Calculated properties

Sb₃Te₂Se₂(100) slab (C2/m) / r2SCAN+rVV10 / surface energy 0.27 J/m²
Mg₂Co₃Si (magnesium cobalt silicide) (R3̄m), (213̄1) face / r²SCAN / surface energy 1.89 J/m²
V₃AsN (Cmcm) / r2SCANh / density 6.53 g/cm³
B2 YIn / r²SCAN / magnetic moment 0.00 μB per atom
Ba8Sr8PbTi15O48 (Imm2), (001) surface / r²SCAN / surface energy 1.03 J/m²
brucite-type Cd(OH)₂, scheme: MBD-FI, parts: layers / HSE06+TS (on r2SCAN+rVV10's structures) / exfoliation energy in HSE06+TS 36.7 meV/Å²
orthorhombic perovskite LaGaO₃ / HSE06 / theoretical least direct gap 5.51 eV / theoretical band gap with spin-orbit coupling 5.42 eV; vs experiment: band gap = 4.4 eV
Ca₈NiPt₇F₄₈ (calcium nickel platinum fluoride) (R3̄) / r²SCAN / magnetic moment 0.00 μB per atom
Na₃AlTe₃ (sodium aluminum telluride) (P2₁/c) / r2SCAN+rVV10 / bulk modulus 19 GPa
Ag₂Ga₂TeS₃(101) slab (C2) / r²SCAN / surface energy 0.41 J/m²
SiO₂ (Cm), arsenic substituting for silicon / r2SCAN, against HSE06's band edges / defect's donor level, below the conduction-band bottom 3.59 eV / defect's acceptor level, above the valence-band top 4.19 eV / defect's deepest level, from the nearer band edge 3.59 eV
rooseveltite (BiAsO₄) / r²SCAN / shear modulus 42 GPa / Young's modulus 108 GPa
TiTaN (titanium tantalum nitride) (P4/nmm), (111) face / r2SCAN+rVV10 / work function 3.39 eV
Fe₂VSe₃ (iron vanadium selenide) (P2₁/m) / r²SCAN / density 5.17 g/cm³ / energy above competing phases 36 meV/atom / cohesive energy 4.20 eV/atom
ScTaC (scandium tantalum carbide) (Pmmn), (001) face / r²SCAN / adsorption energy of H by r2SCAN -1.008 eV
NbBS (R3̄m) / r2SCAN+rVV10 / shear modulus 52 GPa / Young's modulus 130 GPa
Sr₂SnO₄ (strontium tin oxide) (P4₂/ncm) / HSE06 / complexity factor of the electrons in HSE06 1 / electron mass in HSE06, in the lightest direction 0.35 mₑ / electron mass in HSE06, in the heaviest direction 0.48 mₑ / least vertical distance from the electrons' band to the next, near its edge, in HSE06 0.65 eV / assured complexity factor of the electrons in HSE06 1 / assured density-of-states mass of the electrons in HSE06 0.39 mₑ
Ba₂₄W₇O₄₂(SO₆) (Fm3̄m) / HSE06 / volume 16.9 Å³ per atom
Sr₇Bi₁₂MgO₃₈ (strontium bismuth magnesium oxide) (R3) / r2SCANh / formation energy -1.50 eV per atom
BaAl₅ intermetallic (P6/mmm), (101̄1) face / r2SCAN+rVV10 / surface energy 0.98 J/m²
CuAl₃As₂Se₂ (P4̄m2) / r2SCANh / magnetic moment 0.00 μB per atom
Zr₆O (zirconium oxide) (P222₁), (101) face / r²SCAN / surface energy 1.94 J/m²
YNi₃Sn₂ intermetallic (P6̄2m) / r²SCAN / volume 17.3 Å³ per atom
ruarsite (RuAsS) / HSE06 with spin-orbit coupling where it matters, averaged at 300 K, over all directions / mean hole mass in HSE06 0.71 mₑ